[r2SCAN] silver zinc lead telluride (Ag2ZnPbTe4) in #82: formation energy = -0.2 eV/atom
[PBEsol] magnesium zinc sulfide (MgZnS2) in #160: formation energy = -1.1 eV/atom
[SevenNet-l3i5 (machine-learned potential)] intermetallic Ba2MgBi2 in #36: formation energy = -0.8 eV/atom
[LDA] RbLiTl2BrCl3 in #6 (remark: doubtful: it includes the strain energy of another functional's geometry): formation energy = -1.4 eV/atom
[SCAN] PtAs in P-3m1 (remark: doubtful: it includes the strain energy of another functional's geometry): formation energy = -0.5 eV/atom
[rMS-RPBEl] intermetallic CaMgInZn3 in #139: formation energy = -0.1 eV/atom
[rev-vdW-DF2] Hg6S5Se in #157: formation energy = -0.2 eV/atom
[rVV10] ZrSi2N4 in R3m (remark: doubtful: it includes the strain energy of another functional's geometry): formation energy = -0.9 eV/atom
[SCAN] intermetallic HfNb2 in #187: formation energy = 0.2 eV/atom
[HSE06+D3(BJ)] lutetium gallium telluride (LuGaTe3) in #36: formation energy = -0.9 eV/atom
[PBEsol] Sc2Zr2FeRuCo2 in I4mm: formation energy = -0.4 eV/atom
[r2SCAN] HgCdZn6Se8 in P-42m: formation energy = -0.7 eV/atom
[PBEsol] Rb2MgI2Cl2 in #139: formation energy = -1.7 eV/atom
[PBEsol] Heusler FeCo2Ge in #225: formation energy = -0.2 eV/atom [lab value: formation enthalpy = -46.39 kJ/mol (powder, 298 K, high-temperature direct synthesis calorimetry)]
[PET-MAD-S 1.6 (machine-learned potential)] Fr2AuScBr2Cl4 in I4/mmm: formation energy = -1.9 eV/atom
[PET-OMat-S (machine-learned potential)] intermetallic LaCu4In in #216: formation energy = -0.2 eV/atom